Computed values

VPd6Cd intermetallic [P4/mmm, No. 123] was studied in r2SCAN, where its formation energy equals -0.31 eV per atom.
Within r2SCAN, manganese boride (MnB2) [Pmmn, No. 59] is found to have a formation energy of -0.25 eV per atom. When MnB2 (P6/mmm) is measured, the formation enthalpy is -63.4 kJ/mol (at 298 K, by high-temperature solution calorimetry).
LaIn intermetallic [Pmma, No. 51] was studied in r2SCAN, where its formation energy equals -0.65 eV per atom.
Within r2SCAN, Ba5Pb3 intermetallic [I4/mcm, No. 140] is found to have a formation energy of -0.74 eV per atom.
lithium thallium plutonium telluride (LiTlPu2Te4) [Cm, No. 8] was studied in r2SCAN+rVV10, where its formation energy equals -1.15 eV per atom.
francium plutonium oxide (Fr4PuO5) [I4, No. 79] was studied in r2SCAN+rVV10, where its formation energy equals -2.11 eV per atom.
Within r2SCAN+rVV10, Cs2Cu2GeBr6 [C2/m, No. 12] is found to have a formation energy of -1.03 eV per atom.
Within r2SCAN, V3Cr2B6 [Cmmm] is found to have a formation energy of -0.70 eV per atom.